DFT results

- Mg₂ScSbO₆ (R3), neutral missing scandium atom, 40-atom simulation cell: DFT (LDA) net spin moment of the cell 2.999 μB, largest spin moment on one atom 0.492 μB
- Ca₂SiS₄ (Ama2), neutral silicon-on-sulfur antisite defect (5-fold site), 28-atom simulation cell: DFT-r2SCAN net spin moment of the cell 2 μB, largest spin moment on one atom 0.451 μB
- InGa₅Te₄S₂ (Cm), iodine atom occupying a tellurium lattice site (site 3 of 4), I doping level: 8.33%: AM05 computed widest gap near the Fermi level 0.799 eV, computed gap between filled and empty levels 0.000 eV
- FrLiHgSe2 (I-4m2): DFT-r2SCAN hole mass (harmonic mean over directions) 0.443 m_e
- spinel GeCu₂O₄: DFT-HSE06 (remark: not the ground state) computed widest gap near the Fermi level 2.961 eV, computed gap between filled and empty levels 2.961 eV, largest spin moment on one atom 0.761 μB [experimental value: ordered moment = 0.89 μB (for Cu, roughly, at 2 K, by neutron diffraction, on a powder)]
- LiRhSe₂ (P3̄m1), neutral rhodium interstitial, 36-atom simulation cell: MGGAC computed widest gap near the Fermi level 0.302 eV, computed gap between filled and empty levels 0.000 eV
- CaZn₂AlSn (F222): MACE-MPA-0 (machine-learned potential) bulk modulus 49 GPa
- HfPtGa (P6̄2c): r2SCAN+D3(BJ)-ATM density of states within about 0.4 eV of the Fermi level 0.290 states/eV per atom
- Pb₄SSe₂Te (P4/mmm), (110) slab, film thickness 12.3 Å: DFT-r2SCAN ionization potential 4.42 eV
- Mn₂AlB₂ MAB phase, tungsten atom occupying a manganese lattice site, 1 out of 10: MS-B86bl (remark: doubtful: it includes the strain energy of another functional's geometry) substitution energy 0.86 eV
- CdZn₂Se₃ (P3m1), (112̄0) slab, film thickness 6.1 Å: DFT-r2SCAN ionization potential 5.94 eV
- Li2NiCuO4 (P2/m): DFT-HSE06 density of states within about 0.4 eV of the Fermi level 0.113 states/eV per atom
- Ge₆SSe₃Te₂ (P3m1): evGW0@PBEsol computed widest gap near the Fermi level 0.446 eV, computed gap between filled and empty levels 0.446 eV
- SrThCl₆ (R3̄), (101̄0) slab, film thickness 7.8 Å: DFT-PBEsol mean distance to the nearest neighbour 2.690 Å, distance between the film's outermost nuclei 8.826 Å, shortest distance between two atoms 2.534 Å
- ScCu₄ZnAl₂ (P4/mmm), tin atom occupying an aluminum lattice site (8-fold site), 1 out of 8: BEEF-vdW density of states within about 0.4 eV of the Fermi level 0.389 states/eV per atom
- Ir2Si (Pnma), Ru substituting for Ir (site 1 of 2), 1 in 16: DFT-r2SCAN substitution energy -0.12 eV
- In₃S₄ (I4₁/amd), ruthenium atom occupying an indium lattice site (6-fold site), 1 out of 12: DFT-PBEsol lattice constant a 7.663 Å, lattice constant c 10.84 Å, mean distance from the doped site to its 6 nearest neighbours 2.348 Å, change in volume per atom -4.076 %
- MgB₂F₈ (C2/m), atomically thin sheet, 1 monolayer: PBEsol+D3(BJ) computed smallest direct gap 8.455 eV
- MgPbBr₄ (P2/m), atomically thin sheet, 1 monolayer: r2SCAN+rVV10 electron effective mass 0.39 m_e
- Zn₄HfSnO₈ (P2/m), neutral oxygen interstitial, 28-atom simulation cell: DFT-r2SCAN largest shift of a host atom 0.299 Å
- CuMoO4-III (P-1), Sb substituting for Cu, 1 in 4: DFT-r2SCAN (remark: not the ground state) net spin moment of the cell 0.000 μB, largest spin moment on one atom 0.000 μB
- V₃MoN₄ (P6̄m2): PET-OMAD-S (machine-learned potential) formation energy -1.23 eV/atom
- Mg₃La₂Zn₃ (R3m): PET-OMAD-S (machine-learned potential) shear modulus (Hill average) 16.38 GPa, Young's modulus (Hill average) 43.96 GPa, elastic constant C11 68.63 GPa, elastic constant C12 40.10 GPa, elastic constant C13 29.90 GPa, elastic constant C33 79.07 GPa
- Au₄Ag₂Cd₃ (C2/m): DFT-PBEsol density of states within about 0.4 eV of the Fermi level 0.271 states/eV per atom
- Sc₃Co₂Pd (P4/mmm), zinc atom occupying a cobalt lattice site, 1 out of 8: DFT-HSE06 density of states within about 0.4 eV of the Fermi level 0.406 states/eV per atom, spin polarisation near the Fermi level 22.01 %, largest spin moment on one atom 1.718 μB
- TiCo2Si, (110) film, about 8 Å thick, with Rh for the outermost Co: PBEsol+DMFT largest lasting moment of a d shell in the paramagnet 0.363 μB, largest instantaneous moment of a d shell 1.560 μB, mass enhancement of the quasiparticles 1.427
- TaW₂MoS₈ (P1), neutral missing sulfur atom (site 6 of 8), 24-atom supercell, referenced to the pure elements: r2SCAN+D3(BJ) formation energy 3.20 eV
- Ca₃Pd₉B₂Ge (P3̄m1): r2SCAN+SOC density of states within about 0.4 eV of the Fermi level 0.324 states/eV per atom
- Ta₄WRu₃ (I4/mmm), niobium atom occupying a tantalum lattice site, 1 out of 16: HISS density of states within about 0.4 eV of the Fermi level 0.467 states/eV per atom
- SrCrO₄ (I4₁/a), vanadium atom occupying a chromium lattice site, V doping level: 25%: DFT-HSE06 computed widest gap near the Fermi level 2.933 eV, computed gap between filled and empty levels 0.828 eV, net spin moment of the cell 1 μB, largest spin moment on one atom 0.255 μB [experimental value: undoped SrCrO4 (P21/c): band gap = 2.44 eV (powder, UV-visible diffuse reflectance)]
- Ti₃IrCo₂ (P3̄m1), manganese atom occupying a cobalt lattice site (site 2 of 3), 1 out of 12: DFT-PBEsol substitution energy -0.23 eV
- Sc₃AgIn₂ (P3̄m1), cadmium atom occupying a silver lattice site, 1 out of 6: r2SCAN+SOC (remark: doubtful: it includes the strain energy of another functional's geometry) substitution energy -0.09 eV